Computed values

tetragonal WMoO₆ (tungsten molybdenum oxide) (space group P4cc), (001) in-plane biaxial strain of -0.8% | MACE-MPA-0 (machine-learned potential) | energy relative to the unstrained structure: 0.879 meV/atom | mean in-plane stress (negative in compression): -1.240 GPa
rocksalt SnS (space group Fm3̄m) | DFT (PBEsol) | vL (polycrystal): 4.442 km/s | polycrystalline transverse sound velocity: 2.478 km/s | θD^el: 286.4 K; vs observed: SnS (Pnma): longitudinal speed of sound 3715 m/s (ultrasonic pulse echo), transverse speed of sound 1701 m/s (ultrasonic pulse echo); SnS (phase not stated): Debye temperature 270 K (80 K)
orthorhombic HfSnO₄ (hafnium tin oxide) (space group Pmmn), P = 8 GPa | PBE0@PBE | computed direct band gap: 4.543 eV
orthorhombic ZrHf₃O₈ (zirconium hafnium oxide) (space group Cmmm) | PBE0@PBE | computed direct band gap: 6.410 eV
rocksalt PbSe (space group Fm3̄m) | SevenNet-0 (machine-learned potential) | cell volume per atom: 30.1 Å^3/atom; vs observed: volume 28.45 Å³/atom (120 K, diffraction)
rock-salt ScP (space group Fm-3m) | PET-OMat-S (machine-learned potential) | VRH shear modulus G: 59.37 GPa | VRH Young's modulus: 146.3 GPa | c11: 207.3 GPa | c12: 33.14 GPa | c44: 45.73 GPa
hexagonal MoReS₄ (molybdenum rhenium sulfide) (space group P6̄m2) | PBE+D3(BJ) | unit cell dimension a: 3.142 Å | unit-cell parameter c: 11.94 Å | mass density: 6.676 g/cc | mean distance to the closest neighbouring atom: 2.398 Å | minimum first-shell coordination distance d_min of Re: 2.397 Å | distance from Re to its farthest first-shell neighbor: 2.397 Å
HfSnSe4 (space group Cmmm) | DFT (PBEsol) | cell volume per atom: 26.3 Å^3/atom